First-principles data

AlGa₄Mn (space group I4/mcm), (110) surface by r²SCAN (remark: on the first side of (110), next to Al, Ga and Mn) -> ΔE‡_diss(N₂*, r²SCAN) 1.40 eV, DFT-r2SCAN reaction barrier for N₂ dissociation starting from the free molecule and clean surface 1.20 eV, ETS for N₂ dissociation in r2SCAN 1.200 eV
Tc3Sb3As4 (space group Im-3m) by HSE06 -> theoretical band gap Eg 0.00 eV
Cd₂RbCsCl₆ (space group Pmn2₁) by HSE06 -> theoretical band gap Eg 3.35 eV
Hf7B10N2 (space group P-6m2), (0001) surface by GGA-PBEsol -> electron work function 4.04 eV
Al₂MgSiN₄ (space group Pmn2₁) by r2SCAN+rVV10 -> magnetic moment 0.00 Bohr magnetons per atom
Pt₂Ni₇ (space group C2/m) by r²SCAN -> elastic shear modulus 95 GPa, modulus of elasticity in tension 249 GPa
KSr3Pb3Cl13 (space group R3) by r²SCAN -> atomic volume 30.5 Å³ per atom
Hf3InPbB2N (space group R3m) by r²SCAN -> K0 117 GPa
YGeTe₃ (space group P2₁/c) by r²SCAN -> lowest antisite pair formation energy 1.74 eV
LiAg2VS4 (space group I-4) by r2SCAN+rVV10 -> elastic shear modulus 10 GPa, modulus of elasticity in tension 28 GPa
3R-gallium(II) selenide by HSE06 -> theoretical lowest direct bandgap 1.75 eV, theoretical band gap with SOC 1.72 eV; vs experimental value: band gap 2.0 eV
Ir₅Si₄ (space group R3̄m) by r²SCAN -> mass per unit volume 14.33 g/cm³, energy above the lowest-energy combination of other phases 211 meV per atom, cohesive energy of the solid 6.52 eV atom⁻¹, electronic DOS g(EF) 0.81 per eV per atom
PtBi₂Se₂ (space group P1) by r²SCAN -> elastic shear modulus 14 GPa, modulus of elasticity in tension 38 GPa
RuZn₈Mg₃₁O₄₀ (space group Cmmm) by r²SCAN -> atomic volume 9.4 Å³ per atom
TaTiCrO₆ (space group P4₂nm) by r2SCAN+U -> atomic volume 10.7 Å³ per atom
magnesium molybdate (space group P1̄) by r2SCAN, quasi-harmonic to first order -> αV/3 at 300 K (r2SCAN) 10.8 ppm/°C, mean linear CTE (300–1000 K, r2SCAN) 12.5 ppm/°C, average Grüneisen parameter at 300 K (r2SCAN) 0.74, (∂P/∂T)_V at 300 K (r2SCAN) 1.69 MPa/K
Cs₂SiP₂ (space group Ibam) by HSE06 -> theoretical band gap Eg 2.04 eV
Rh₂BaSb₂ (space group I4/mmm) by r2SCAN+rVV10 -> elastic shear modulus 29 GPa, modulus of elasticity in tension 75 GPa
PrPt3 (space group Pm-3m) by r²SCAN (remark: 4f moments left out) -> magnetic moment 0.00 Bohr magnetons per atom
NiCo₃Mn₂ (space group Cmmm) by r²SCAN -> elastic shear modulus 88 GPa, modulus of elasticity in tension 225 GPa
TlOs₂Hf₃ (space group P4/mmm) by r²SCAN -> K0 141 GPa
Sn₃Zn₇BiLiO₁₆ (space group P2) by r²SCAN -> magnetic moment 0.00 Bohr magnetons per atom
SnIn₂CdN₄ (space group Pc) by r2SCAN+rVV10 -> ΔHf -0.04 eV atom⁻¹
RuDyGeSi (space group P2₁/m), neutral Dy vacancy by r²SCAN (remark: 4f moments left out) -> change in net spin moment caused by a single vacancy 0.00 μB
Cd₂SbN₃ (space group Cmc2₁) by r2SCAN+rVV10 -> elastic shear modulus 42 GPa, modulus of elasticity in tension 112 GPa
Ti₁₁Ge₄N₁₈ (space group C2/m) by r²SCAN -> K0 112 GPa
LaSiO₂N (space group C2/c) by r²SCAN -> mean specific surface energy of the Wulff polyhedron 1.17 J m⁻², surface area fraction of the dominant form on the equilibrium crystal shape 27 %, Wulff shape flatness 1.04, elongation of the equilibrium crystal shape 1.23, equilibrium morphology sphericity 0.92, formation energy of a 5 nm nanoparticle -2.736 eV atom⁻¹
Cs2Zr7Ta2C6Bi4 (space group P-1) by r²SCAN -> ΔHf -0.74 eV atom⁻¹
Co₃Ti₂Zr (space group P4/mmm) by r²SCAN -> magnetic moment 0.47 Bohr magnetons per atom
ScCsTe₂ (space group I4/mcm) by r²SCAN -> atomic volume 41.3 Å³ per atom
SrCu9Al4 (space group R3c) by r²SCAN -> atomic volume 14.5 Å³ per atom
WAlO₄ (space group C2/m) by HSE06 -> theoretical lowest direct bandgap 2.39 eV, mass per unit volume 7.73 g/cm³, energy above the lowest-energy combination of other phases -12 meV per atom; vs experimental value: density 7.69 g/cm³ (single crystal)